First-principles data

Q: What does PBE give for Ga4N in #215?
A: The electronic DOS in a window of about ±0.2 eV centered on the Fermi energy is 0.499 states/eV per atom.

Task: estimate the PBE+D3 result for AgCuIn2 in #156.
Answer: electronic DOS in a window of about ±0.2 eV centered on the Fermi energy 0.351 states/eV per atom and average Fermi velocity 9.163 10⁵ m/s

Task: estimate the AM05 result for NiPd in #166 (+1.5% (0001) biaxial strain).
Answer: electronic DOS in a window of about ±0.2 eV centered on the Fermi energy 1.597 states/eV per atom, average Fermi velocity 2.898 10⁵ m/s, degree of spin polarisation around E_F -78.40 % and largest single-site spin moment (m_max) 0.849 μ_B

Q: What does WC give for S2Ti in #164?
A: The electronic DOS in a window of about ±0.2 eV centered on the Fermi energy is 0.194 states/eV per atom and the average Fermi velocity is 3.487 10⁵ m/s.

Q: What does WC give for Ge4LuV in #22?
A: The electronic DOS in a window of about ±0.2 eV centered on the Fermi energy is 0.445 states/eV per atom.

Q: What does PBEsol give for LiInPb2O6 in Pmm2 (on the lattice of LiInSn2O6) (remark: doubtful)?
A: The electronic DOS in a window of about ±0.2 eV centered on the Fermi energy is 0.020 states/eV per atom.

Task: estimate the SCAN result for layered perovskite MoO4Sr2 (under +6.75% shear between [001] and [100]).
Answer: electronic DOS in a window of about ±0.2 eV centered on the Fermi energy 0.330 states/eV per atom

Task: estimate the PBEsol result for rock-salt LaS in #225.
Answer: electronic DOS in a window of about ±0.2 eV centered on the Fermi energy 0.547 states/eV per atom, average Fermi velocity 7.215 10⁵ m/s and T_m 2571 K
In the lab, LaS (Fm-3m) shows a melting point of 2453 K (thermal analysis).

Task: estimate the PBE result for Cd4SSeTe2 in #25.
Answer: electronic DOS in a window of about ±0.2 eV centered on the Fermi energy 0.229 states/eV per atom

Task: estimate the PBEsol result for AuFeV2 in #123 (under 12 GPa).
Answer: electronic DOS in a window of about ±0.2 eV centered on the Fermi energy 1.331 states/eV per atom, average Fermi velocity 2.577 10⁵ m/s, degree of spin polarisation around E_F 10.29 % and largest single-site spin moment (m_max) 0.863 μ_B

Q: What does optB88-vdW give for ordered Hf0.5Ti0.5Se2 in #164 (lattice fixed to that of HfTiS4)?
A: The electronic DOS in a window of about ±0.2 eV centered on the Fermi energy is 0.239 states/eV per atom.

Task: estimate the PW91 result for Ag2CuSn in #25 (-1% uniaxial strain parallel to [010]).
Answer: electronic DOS in a window of about ±0.2 eV centered on the Fermi energy 0.261 states/eV per atom

Task: estimate the revPBE result for GePdPtSi in #26 (+0.8% uniaxial strain parallel to [001]).
Answer: electronic DOS in a window of about ±0.2 eV centered on the Fermi energy 0.246 states/eV per atom

Q: What does PBEsol give for GeMgN4Si2 in #82 (remark: doubtful)?
A: The electronic DOS in a window of about ±0.2 eV centered on the Fermi energy is 0.049 states/eV per atom.

Task: estimate the LDA result for NbS2Se2W in #156.
Answer: electronic DOS in a window of about ±0.2 eV centered on the Fermi energy 0.467 states/eV per atom

Q: What does RPBE give for NbO6Si2 in #21?
A: The electronic DOS in a window of about ±0.2 eV centered on the Fermi energy is 0.347 states/eV per atom.

Q: What does LAK give for CaCdSn2 in #38?
A: The electronic DOS in a window of about ±0.2 eV centered on the Fermi energy is 0.365 states/eV per atom and the average Fermi velocity is 7.092 10⁵ m/s.

Q: What does LAK give for HfNbSi4Ti2 in #47?
A: The electronic DOS in a window of about ±0.2 eV centered on the Fermi energy is 0.522 states/eV per atom.

Q: What does PBE+D3(BJ) give for CdGeIn2O6 in #187 (under 15 GPa)?
A: The electronic DOS in a window of about ±0.2 eV centered on the Fermi energy is 0.083 states/eV per atom.

Task: estimate the PBEsol result for Al3Ru in #187.
Answer: electronic DOS in a window of about ±0.2 eV centered on the Fermi energy 0.582 states/eV per atom

Task: estimate the PBEsol result for SiC in P63/mmc.
Answer: electronic DOS in a window of about ±0.2 eV centered on the Fermi energy 0.123 states/eV per atom and energy per atom referenced to the R3m structure 723.8 meV per atom

Task: estimate the PBEsol result for C4ScTi3 in #65 (lattice fixed to that of ScTi3N4).
Answer: electronic DOS in a window of about ±0.2 eV centered on the Fermi energy 0.248 states/eV per atom

Q: What does PBEsol give for O4RuW in #65 (under 8 GPa)?
A: The electronic DOS in a window of about ±0.2 eV centered on the Fermi energy is 0.447 states/eV per atom.

Task: estimate the vdW-DF-cx result for BiSbSe3 in #160 (under 2 GPa).
Answer: electronic DOS in a window of about ±0.2 eV centered on the Fermi energy 0.217 states/eV per atom